Computed values

GW (G0W0 from LDA) gives germanium dioxide (GeO$_{2}$) [P$\bar{3}$m1, no. 164] a computed band gap of 5.19 eV. Experimentally, GeO2 (rutile, P42/mnm) has a band gap of 4.68 eV (10 K, optical absorption). r2SCAN+D3(BJ) predicts that TaMoS$_{3}$Se [P3m1, no. 156] (under biaxial strain of +1% in the (0001) plane, other dimensions fixed) has a mean distance to the nearest neighbour of 2.463 Å, a shortest distance from S to its first shell of neighbours of 2.424 Å and a longest distance from S to its first shell of neighbours of 2.467 Å.